GGA-PBEsol gives SnBa3O4 (I4/mmm) a calculated E_g of 0.00 eV.
HSE06 hybrid DFT gives Na2KAs (R3m) (lattice parameters set to KNa2P values) a calculated E_g of 0.45 eV.
mBJ gives ZnSiN2 (R-3m) (+0.8% uniaxial deformation along [0001]) a calculated E_g of 3.65 eV.
HISS+SOC predicts that C3Si5 (R3m) has a calculated E_g of 0.00 eV.
GGA-PBEsol predicts that Zn4Au4AgMgBa2 (C2/m) has a calculated E_g of 0.00 eV.
Experimentally, BeO (wurtzite, P63mc) has a band gap of 10.6 eV. GW (G0W0@HSE06) gives BeO (F-43m) a calculated E_g of 10.00 eV.
HSE06 hybrid DFT predicts that Zr3Sc3Ru2Au4 (I4/mmm) has a calculated E_g of 0.00 eV.
r2SCAN meta-GGA gives WLa6O12 (R-3) a calculated E_g of 3.59 eV.
DD-PBE0 gives LiRbTeO4 (I-4) a calculated E_g of 7.29 eV.
HISS gives Sn2Zn2AsSb3 (C2) a calculated E_g of 0.78 eV.
HSE06 hybrid DFT gives AgPdCa (Imma) (lattice parameters set to CaPdCu values) a calculated E_g of 0.00 eV.
TPSSh gives NiBaO2 (Cmcm) ([001]–[010] shear strain: +1.2%) a calculated E_g of 1.78 eV.